crystal  symmetry  system  method  calculated band gap Eg [eV]  experiment
AlB₂N₂P  I-4m2, #119  uniaxial [001] strain of -1.5%  DD-RSH-CAM  2.3  -
orthorhombic InS  Pnnm, #58  -  DSH  1.8  band gap = 2.07 eV (β, orthorhombic, indirect)
BaZrN₂  P4/nmm, #129  -  sX-LDA  1.7  band gap = 1.97 eV (polycrystal, optical absorption edge)
La₃TaO₇  C222₁, #20  -  HSE  5.1  La3TaO7 (orthorhombic weberite, Cmcm): band gap = 4.6 eV
RhPt₅  Cmmm, #65  -1.5% (010) biaxial strain  HSE  0.0  -
KBaOH  P4/nmm, #129  -  HSE  2.1  -
SrCa₂Te₃  Immm, #71  -  GW (G0W0@PBE)  2.8  -
CuNiSb  P4/nmm, #129  same cell size and shape as RhNiSb  GGA-PBEsol  0.0  -